Q: What does PBEsol+SOC give for CuS (No. 225)?
A: The density of electronic states g(E) within roughly 0.4 eV on either side of the Fermi level is 0.501 states/eV per atom.

Task: estimate the PBEsol result for ZnCd$_3$Te$_4$ (No. 121).
Answer: V/N 32.5 A^3/atom

Task: estimate the rVV10 result for Hf$_6$TeSe$_3$ (No. 38) (biaxial ε$_∥$ = +1.5%, (001) plane).
Answer: density of electronic states g(E) within roughly 0.2 eV on either side of the Fermi level 0.403 states/eV per atom, E(ε) − E(0) 7.167 meV/atom and average of the two in-plane principal stresses (tension taken as positive) 3.158 GPa

Task: estimate the vdW-DF3-opt1 result for MgAg$_2$GeSe$_4$ (No. 82) (+1.6% [100] uniaxial strain).
Answer: theoretical smallest valence-to-conduction band gap at the same k-point 0.410 eV

Q: What does SG4 give for Ti$_2$GeSi$_3$ (No. 5)?
A: The density of electronic states g(E) within roughly 0.2 eV on either side of the Fermi level is 0.376 states/eV per atom.

Q: What does r2SCAN give for Ti2AlC (R-3m) (-1.5% biaxial strain in the (11-20) plane)?
A: The density of electronic states g(E) within roughly 0.2 eV on either side of the Fermi level is 0.320 states/eV per atom, the average band velocity magnitude at E$_F$ is 4.391 10⁵ m/s, the E(ε) − E(0) is 6.815 meV/atom and the average of the two in-plane principal stresses (tension taken as positive) is -5.323 GPa.

Task: estimate the PET-MAD-S 1.6+D3(BJ) (machine-learned potential) result for SnS$_2$ (No. 166) (biaxial ε$_∥$ = +1.6%, (0001) plane).
Answer: E(ε) − E(0) 5.887 meV/atom and average of the two in-plane principal stresses (tension taken as positive) 2.514 GPa

Task: estimate the MVS result for LiBa$_2$CuSb$_2$ (No. 187).
Answer: harmonic average of the effective mass of holes over crystal directions 0.203 m₀

Task: estimate the HSE06 result for CdZn$_3$S$_3$Te (No. 8) (remark: without LO-TO splitting).
Answer: highest optical phonon frequency at Γ 301 cm^-1

Q: What does MACE-MPA-0 (machine-learned potential) give for LuScSi$_2$O$_7$ (No. 5)?
A: The lowest optical-branch frequency at the BZ center (negative for an imaginary mode) is 117.5 cm^-1.

Task: estimate the HSE06 result for Sn3O4 (P21/c) (+2% uniaxial strain along [001], other dimensions held).
Answer: theoretical bandgap energy 2.52 eV
Experiment gives Sn3O4 (P21/c) a band gap of 2.61 eV (nanostructure, diffuse reflectance).

Q: What does PBEsol give for K$_4$CdBi$_2$ (No. 166) (remark: without LO-TO splitting)?
A: The highest optical phonon frequency at Γ is 194 cm^-1.

Task: estimate the r2SCAN result for Sn$_5$S$_2$Se$_2$Te (No. 160) (biaxial ε$_∥$ = +1.2%, (10-10) plane).
Answer: a 4.213 Å, lattice parameter c 54.30 Å, crystal density 5.572 g/cm^3, mean NN distance 2.834 Å, shortest Sn–X distance (X in the first shell) 2.742 Å and distance from tin to the furthest atom in its first coordination sphere 3.381 Å

Task: estimate the r2SCAN+D3(BJ) result for 2H-WSe2 (P63/mmc).
Answer: a 3.299 Å, lattice parameter c 13.07 Å, crystal density 9.210 g/cm^3, mean NN distance 2.530 Å, shortest W–X distance (X in the first shell) 2.530 Å and distance from tungsten to the furthest atom in its first coordination sphere 2.530 Å
Measurements on WSe2 (P63/mmc) find a = 3.282, c = 12.937 Å (2H) and a density of 9.2 g/cm³.

Q: What does rVV10 give for CuSiTe$_3$ (No. 148)?
A: The formation energy from the elements is 0.05 eV atom⁻¹.

Task: estimate the B3LYP result for Ga$_3$AlP$_2$Sb$_2$ (No. 35) (+3% [001] uniaxial strain) (remark: without LO-TO splitting).
Answer: highest optical phonon frequency at Γ 364 cm^-1